Computed values

In the lab, Al2O3 (R-3c) shows a volume of 8.48 Å³/atom (diffraction). SevenNet-0+D3(BJ) (machine-learned potential) gives alumina in Pnma (remark: doubtful: the cells may differ in a second way, such as a distortion that only some of them made, so their differences needn't come from the stated change) a volume per atom of 10.5 Å³/atom.
HSE12 gives Ti2NP in R3m a volume per atom of 11.8 Å³/atom.
GGA-PBEsol gives Ti4CdAg in P4/mmm a volume per atom of 17.1 Å³/atom.
BEEF-vdW gives HfMo5 in P4/mmm a volume per atom of 16.7 Å³/atom.
PET-OMAD-S (machine-learned potential) predicts that GaAl2P3 in C222 has a volume per atom of 20.4 Å³/atom.
r²SCAN gives LiSbO2 in C2/c a volume per atom of 16.0 Å³/atom.
r²SCAN gives Pb2CaSbBr2Cl in P4/mmm a volume per atom of 34.3 Å³/atom.
GGA-PBEsol predicts that Zn5NiO6 in C2/m has a volume per atom of 9.6 Å³/atom.
LAK predicts that PbGeSi2O8 in Immm has a volume per atom of 9.8 Å³/atom.
When GdVO4 (I41/amd) is measured, the volume is 13.63 Å³/atom (diffraction). r²SCAN predicts that gadolinium vanadate in I41/a has a volume per atom of 12.2 Å³/atom.
PET-MAD-S 1.6 (machine-learned potential) predicts that Si3Ge2Sn in I-4m2 (at a pressure of 3 GPa) has a volume per atom of 22.3 Å³/atom.
r²SCAN predicts that PdNiCuIn in P-1 has a volume per atom of 14.1 Å³/atom.